1. Zr<sub>4</sub>P<sub>2</sub>Se<sub>3</sub>S (#6), -2.25% [100] uniaxial strain: rVV10 (remark: doubtful) electronic density of states near the Fermi level (within about 0.2 eV) 0.362 states/eV per atom
2. CdPbSTe (#8): vdW-DF3-opt2 mean atomic volume 27 A^3/atom
3. Pt<sub>3</sub>YP (#99), -3% (001) biaxial strain: r2SCAN lowest optical phonon frequency at Γ (imaginary shown as negative) 79.98 cm-1
4. CuSrO<sub>2</sub> (#123), in the CaCuO<sub>2</sub> lattice: MACE-MPA-0 (machine-learned potential) (remark: without LO-TO splitting) highest-frequency Γ mode without LO–TO splitting 560 cm-1; vs experiment: unstrained CuSrO2 (Cmcm): highest zone-centre phonon = 580 cm⁻¹ (single crystal, polarized far-infrared reflectivity fit)
5. MgCN<sub>2</sub> (#166), -1% (0001) biaxial strain: r2SCAN unit cell dimension a 3.231 angstrom, c-axis lattice parameter 14.17 angstrom, density ρ 2.502 g/cm3, average distance from each atom to its closest neighbor 1.463 angstrom, d<sub>min</sub>(C–first shell) 1.222 angstrom, largest C–ligand distance in the first coordination shell 1.222 angstrom; vs experiment: unstrained MgCN2 (R-3m): a = 3.273, c = 14.128 Å (powder X-ray diffraction)
6. AgYLaSc (#99): WC electronic density of states near the Fermi level (within about 0.2 eV) 1.384 states/eV per atom
7. Rh2CuAl (P4/mmm): r²SCAN+rVV10 product of resistivity and electron mean free path in the ab plane 8.611 10⁻¹⁶ Ω m², (ρλ)_c 7.035 10⁻¹⁶ Ω m²
8. SnZn<sub>2</sub>Ca (#225): r2SCAN lowest optical phonon frequency at Γ (imaginary shown as negative) 106.0 cm-1, electron-phonon coupling strength λ 0.566, electron mean free path at 300 K 8.592 nm
9. AsSeI (#11): rVV10 bulk modulus K 22 GPa
10. Ga<sub>3</sub>BP<sub>4</sub> (#38): HISS computed band gap E<sub>g</sub> 1.9 eV
11. TaAlBa<sub>2</sub>O<sub>6</sub> (#225): MACE-MPA-0 (machine-learned potential) lowest optical phonon frequency at Γ (imaginary shown as negative) 132.9 cm-1
12. V<sub>2</sub>Mg<sub>2</sub>O<sub>7</sub> (#12): PBEsol formation energy per atom -2.6 eV/atom; vs experiment: V2Mg2O7 (phase not stated): formation enthalpy = -2836 kJ/mol (298 K)
13. Al<sub>4</sub>CuTi (#156): LDA electronic density of states near the Fermi level (within about 0.2 eV) 0.682 states/eV per atom
14. Mg<sub>2</sub>CaSe<sub>3</sub> (#164): MACE-MPA-0+D3(BJ) (machine-learned potential) second-order elastic constant C<sub>44</sub> 45.55 GPa, ν (Hill average) 0.227, polycrystalline longitudinal sound velocity 5.335 km s⁻¹, aggregate shear-wave velocity V<sub>S</sub> 3.172 km s⁻¹, Debye temperature derived from elastic moduli 375.3 K
15. CuAu<sub>2</sub>Ni (#47): LDA electronic density of states near the Fermi level (within about 0.2 eV) 0.517 states/eV per atom, average Fermi velocity 5.204 10⁵ m/s
16. GaInSc<sub>2</sub>O<sub>6</sub> (#164), -2% [0001] uniaxial strain: PBEsol (remark: without LO-TO splitting) highest-frequency Γ mode without LO–TO splitting 660 cm-1
17. CaGa3Al (I4mm), at 2 GPa: HSE06 computed band gap E<sub>g</sub> 0.0 eV
18. Ta5NbC3 (P3m1): MACE-MPA-0 (machine-learned potential) shear modulus (VRH average) 122.1 GPa, VRH-averaged elastic modulus E 320.7 GPa, second-order elastic constant C<sub>11</sub> 480.4 GPa, second-order elastic constant C<sub>12</sub> 175.7 GPa, second-order elastic constant C<sub>13</sub> 188.2 GPa, second-order elastic constant C<sub>33</sub> 514.7 GPa
19. ZnHg<sub>2</sub>CdTe<sub>4</sub> (#115): PBEsol+D3 formation energy per atom -0.2 eV/atom
20. YLiTe<sub>2</sub> (#164): PBEsol second-order elastic constant C<sub>13</sub> 14.56 GPa, second-order elastic constant C<sub>33</sub> 63.44 GPa, second-order elastic constant C<sub>44</sub> 24.14 GPa, ν (Hill average) 0.214, polycrystalline longitudinal sound velocity 3.574 km s⁻¹, aggregate shear-wave velocity V<sub>S</sub> 2.156 km s⁻¹
21. Al<sub>3</sub>Hg<sub>3</sub>Sb<sub>3</sub>SO<sub>2</sub> (#8): SevenNet-l3i5 (machine-learned potential) lowest optical phonon frequency at Γ (imaginary shown as negative) 11.22 cm-1
22. CoLuBN (#129): MS1 electronic density of states near the Fermi level (within about 0.2 eV) 0.198 states/eV per atom
23. Hg<sub>4</sub>SeTe<sub>3</sub> (#156): Stillinger-Weber (force field) shear modulus (VRH average) 15.24 GPa, VRH-averaged elastic modulus E 41.03 GPa, second-order elastic constant C<sub>11</sub> 66.01 GPa, second-order elastic constant C<sub>12</sub> 35.38 GPa, second-order elastic constant C<sub>13</sub> 31.89 GPa, second-order elastic constant C<sub>33</sub> 68.97 GPa
24. Al<sub>5</sub>P<sub>2</sub>As<sub>2</sub>Sb (#44): PBEsol (remark: doubtful) relative permittivity ε<sub>r</sub> (electronic contribution, averaged over directions) 9.741, average lattice thermal conductivity at 300 K 23.88 W/(m·K), lattice thermal conductivity (κ<sub>xx</sub> + κ<sub>yy</sub> + κ<sub>zz</sub>)/3 at 300 K with one isotope per element 24.04 W/(m·K), long-wavelength index of refraction (isotropic average) 3.121